DFT results

| Formula | Symmetry | System | Functional | Remark | Result | measured |
|---|---|---|---|---|---|---|
| α-BFO | - | Li on the Bi site (LiBi), on 1 of 8 sublattice sites | r2SCAN+rVV10 | - | M_tot per cell 2 μ_B; maximum local spin moment 3.871 μ_B | - |
| W₅Mo₃ | Pmm2, No. 25 | neutral W antisite on the Mo site (WMo) (next to 4 Mo and 4 W), 32 atoms/cell | DFT (r2SCAN) | - | average outward breathing displacement of the defect's nearest neighbours 0.002 Å; maximum host-atom displacement 0.002 Å | - |
| ScAu5 | P-62m | (10-10) surface, 17.3 Å film | PET-OMAD-S (machine-learned potential) | - | surface energy γ 1.2 J/m^2 | - |
| Lu₂S₂Te(0 1 0) slab | Immm, No. 71 | d_slab = 5.2 Å | HISS | doubtful: it includes the strain energy of another functional's geometry | surface energy γ 0.4 J/m^2 | - |
| CrN (chromium mononitride) | I4/m, No. 87 | W on the Cr site (WCr), on 1 of 12 sublattice sites | DFT (r2SCAN) | - | energy of substitution 0.6 eV | - |
| Fe₂SSe | P4mm, No. 99 | Cl on the S site (ClS), on 1 of 8 sublattice sites | vdW-DF3-opt2 | doubtful | density of states within about 0.4 eV of the Fermi energy 0.674 states/eV per atom | - |
| CaRh₂GaGe | I4mm, No. 107 | Si on the Ga site (SiGa), on 1 of 5 sublattice sites | hybrid DFT (HSE06) | - | energy of substitution -0.7 eV | - |
| In₅GaP₄Sb₂ | C222, No. 21 | neutral In antisite on the P site (InP), 24 atoms/cell | hybrid DFT (HSE06) | - | computed ε(lowest unoccupied) − ε(highest occupied) 0.000 eV | - |
| Sr₂PdNi₃As₄ | P4̄m2, No. 115 | - | DFT (r2SCAN) | - | lattice parameter along the a axis 4.286 Å; lattice parameter c 9.696 Å | - |
| RuAgCu₂ | P3m1, No. 156 | - | DFT-PBEsol | - | lowest zone-centre optic mode frequency (negative when imaginary) 63.95 cm^-1 | - |
| Ti4WIn3 | P4/mmm | neutral W-on-In antisite (13-fold site), 32-atom cell, from the pure elements | DFT-PBEsol | - | E_form 0.3 eV | - |
| Cs2Li2SeS | P-1 | - | DFT-PBEsol | doubtful: it relaxed to a cell whose proportions differ from the given one's by over 8% | average volume per atom 36 Å³ per atom | - |
| Cd₄Mg₃ZnO₈ | P1, No. 1 | - | DFT-PBEsol | - | directional harmonic mean hole mass ⟨1/mh*⟩⁻¹ 0.533 m_0; mixing energy relative to CdZnO₂ and CdMgO₂ in the Cm structure -0.725 meV atom⁻¹ | - |
| Ni2In3 | P-3m1 | Ru substituting for Ni, 1 in 12 | hybrid DFT (HSE06) | doubtful | energy of substitution 0.5 eV | - |
| MnC₄N₆ (manganese(II) dicyanamide) | P4₂/mnm, No. 136 | - | PBEsol+SOC | not the ground state | maximum local spin moment 4.436 μ_B; magnitude of the largest atomic orbital magnetic moment 0.001 μ_B | MnC4N6 (Pnnm): ordered moment = 4.61 μB (for Mn, neutron powder diffraction) |
| SrTa₄O₁₁ | P6₃22, No. 182 | - | TPSS | doubtful: it includes the strain energy of another functional's geometry | formation energy from the elements -3.0 eV atom⁻¹ | - |
| Ti₂MnFe | Fm3̄m, No. 225 | - | DFT-PBEsol | - | average volume per atom 13 Å³ per atom | - |
| Hf₂Ni₂BiSb | C2/m, No. 12 | - | r2SCAN+D3(BJ) | - | crystallographic density Dx 10.54 g/cm^3; mean nearest-neighbour (NN) spacing 2.573 Å; lattice parameter along the a axis 8.021 Å; b-axis length 6.390 Å; lattice parameter c 10.65 Å; conventional unit cell angle β 111.7 degrees | - |
| Sc4RhPd2Ga | R-3m | (10-10) surface, 6.7 Å film | DFT (r2SCAN) | - | density of states within about 0.2 eV of the Fermi energy 0.724 states/eV per atom | - |
| Hf₂ZrTiSe₈ | P2/m, No. 10 | two-dimensional crystal, 1L | HSE06+D3 | - | conduction band minimum below the vacuum level 5.1 eV | - |
| In₂SeS(1 0 0) slab | P2/m, No. 10 | d_slab = 18.5 Å | HSE03+SOC | - | computed band gap 0.0 eV | - |
| Y₆ScGaN₈ | R3̄m, No. 166 | neutral H interstitial (Hᵢ), vs. pure elements, 48 atoms/cell | DFT (LDA) | doubtful: it includes the strain energy of another functional's geometry | E_form -0.2 eV | - |
| HfTiV2O8 | Cmmm | - | DFT (r2SCAN) | - | lattice parameter along the a axis 6.427 Å; b-axis length 6.518 Å; lattice parameter c 6.087 Å; crystallographic density Dx 5.942 g/cm^3; mean nearest-neighbour (NN) spacing 1.937 Å; shortest interatomic distance d_min 1.898 Å | - |
| Cr₁₂FeRu₂ | I4/m, No. 87 | - | TM | - | net magnetization 0.2 μB per atom | - |